{"formula": "La2CuAsS5", "sg": "Ima2", "case": "same cell size and shape as La2CuSbS5", "xc": "HSE06", "remark": "without LO-TO splitting", "ω_max(Γ) [cm^-1]": 396}
{"formula": "stannite-type CuZn2InS4", "case": "uniaxial strain ∥ [110]: +2.4%, transverse dimensions constant", "xc": "r²SCAN", "remark": "without LO-TO splitting", "ω_max(Γ) [cm^-1]": 326}
{"formula": "SnCd4SeTe4", "sg": "R3m", "xc": "PET-OMAD-S+D3(BJ) (machine-learned potential)", "remark": "without LO-TO splitting", "ω_max(Γ) [cm^-1]": 183}
{"formula": "Mo3SnS7Te", "sg": "P3m1", "xc": "r²SCAN+D3(BJ)", "remark": "without LO-TO splitting", "ω_max(Γ) [cm^-1]": 448}
{"formula": "ZnAt2", "sg": "P42/nmc", "xc": "rVV10", "remark": "without LO-TO splitting", "ω_max(Γ) [cm^-1]": 186}
{"formula": "Ca2Zn3S4Se", "sg": "I-4m2", "xc": "MACE-MPA-0+D3(BJ) (machine-learned potential)", "remark": "without LO-TO splitting", "ω_max(Γ) [cm^-1]": 333}
{"formula": "potassium sodium sulfide KNaS", "sg": "Pnma", "xc": "HSE06", "remark": "without LO-TO splitting", "ω_max(Γ) [cm^-1]": 345}
{"formula": "Al2BAs3", "sg": "I-4m2", "case": "(001) plane strained biaxially by -0.75%", "xc": "PBEsol", "remark": "without LO-TO splitting", "ω_max(Γ) [cm^-1]": 585}
{"formula": "Pd-Tl compound Pd2Tl3", "sg": "P-3m1", "xc": "r²SCAN", "remark": "without LO-TO splitting", "ω_max(Γ) [cm^-1]": 140}
{"formula": "Ca2Ti2SnSiO10", "sg": "C2", "case": "+1.5% biaxial strain in the (010) plane", "xc": "r²SCAN", "remark": "without LO-TO splitting", "ω_max(Γ) [cm^-1]": 921}
{"formula": "C40 vanadium disilicide", "sg": "P6422", "xc": "HSE06", "remark": "without LO-TO splitting", "ω_max(Γ) [cm^-1]": 449}
{"formula": "indium gallium aluminum antimonide InGa2AlSb4", "sg": "I-4", "case": "uniaxial strain ε = +1% along [110]", "xc": "PBEsol", "remark": "without LO-TO splitting", "ω_max(Γ) [cm^-1]": 295}
{"formula": "Ti-Co-Pt compound TiCo2Pt", "sg": "P4/mmm", "case": "(001) plane strained biaxially by -0.75%", "xc": "SevenNet-l3i5 (machine-learned potential)", "remark": "without LO-TO splitting", "ω_max(Γ) [cm^-1]": 235}
{"formula": "vanadium silicide VSi", "sg": "P213", "xc": "PBEsol", "remark": "without LO-TO splitting", "ω_max(Γ) [cm^-1]": 474}
{"formula": "As4Se4Br3Cl", "sg": "Cm", "case": "same cell size and shape as Sb4Se4Br3Cl", "xc": "r²SCAN+D3(BJ)", "remark": "without LO-TO splitting", "ω_max(Γ) [cm^-1]": 297}
{"formula": "tungsten disulphide", "sg": "P63mc", "case": "same cell size and shape as SnS2", "xc": "r²SCAN+rVV10", "remark": "without LO-TO splitting", "ω_max(Γ) [cm^-1]": 328, "experiment": "unstrained WS2 (P63/mmc): highest zone-centre phonon = 438.3 cm⁻¹ (powder, 300 K, infrared reflectance)"}
{"formula": "RaMgPH", "sg": "P3m1", "case": "+0.5% biaxial strain in the (0001) plane", "xc": "HSEsol", "remark": "without LO-TO splitting", "ω_max(Γ) [cm^-1]": 989}
{"formula": "rock salt indium(III) arsenide", "case": "uniaxial strain ε = -1.5% along [110]", "xc": "HSE06", "remark": "without LO-TO splitting", "ω_max(Γ) [cm^-1]": 119, "experiment": "unstrained InAs (zinc blende, F-43m): highest zone-centre phonon = 217.3 cm⁻¹ (300 K, Raman)"}
{"formula": "NaAcSbH", "sg": "P-6m2", "case": "uniaxial strain ∥ [0001]: +2%, transverse dimensions constant", "xc": "PBEsol", "remark": "without LO-TO splitting", "ω_max(Γ) [cm^-1]": 818}
{"formula": "Sc-Ru-Rh-Ga compound ScRuRhGa", "sg": "F-43m", "xc": "HISS", "remark": "without LO-TO splitting", "ω_max(Γ) [cm^-1]": 267}
{"formula": "In2SbSe", "sg": "P4/mmm", "xc": "MACE-MPA-0 (machine-learned potential)", "remark": "without LO-TO splitting", "ω_max(Γ) [cm^-1]": 117}
{"formula": "D03 Fe3Ge", "xc": "HSE06", "remark": "without LO-TO splitting", "ω_max(Γ) [cm^-1]": 296}
{"formula": "Ga2Al4PNAs4", "sg": "Cm", "xc": "HSE06", "remark": "without LO-TO splitting", "ω_max(Γ) [cm^-1]": 620}
{"formula": "C2MgN2S2", "sg": "P21/c", "xc": "HSE06+D3(BJ)", "remark": "without LO-TO splitting", "ω_max(Γ) [cm^-1]": 2233}
{"formula": "cesium lithium antimonide CsLi2Sb", "sg": "R-3m", "xc": "PBEsol", "remark": "without LO-TO splitting", "ω_max(Γ) [cm^-1]": 386}
{"formula": "Ca3W2N6", "sg": "I4/mmm", "case": "-3.6% biaxial strain in the (001) plane, other dimensions held", "xc": "PET-MAD-S 1.6 (machine-learned potential)", "remark": "without LO-TO splitting", "ω_max(Γ) [cm^-1]": 914}
{"formula": "AgF2H", "sg": "P63/mmc", "xc": "r²SCAN", "remark": "without LO-TO splitting", "ω_max(Γ) [cm^-1]": 2018}
{"formula": "sodium aluminum selenide NaAlSe2", "sg": "C2/c", "case": "(001) plane strained biaxially by -0.8%", "xc": "r²SCAN", "remark": "without LO-TO splitting", "ω_max(Γ) [cm^-1]": 423}
{"formula": "CsKPH", "sg": "P3m1", "xc": "BEEF-vdW", "remark": "without LO-TO splitting", "ω_max(Γ) [cm^-1]": 2139}
{"formula": "lutetium orthosilicate", "sg": "C2/c", "xc": "HSE06", "remark": "without LO-TO splitting", "ω_max(Γ) [cm^-1]": 815}
{"formula": "nickel cobalt oxide NiCoO2", "sg": "R-3m", "case": "same cell size and shape as PtCoO2", "xc": "r²SCAN", "remark": "without LO-TO splitting", "ω_max(Γ) [cm^-1]": 619}
{"formula": "Ba-Ru-Rh-Pb compound Ba2RuRhPb2", "sg": "P-4m2", "xc": "PBEsol", "remark": "without LO-TO splitting", "ω_max(Γ) [cm^-1]": 172}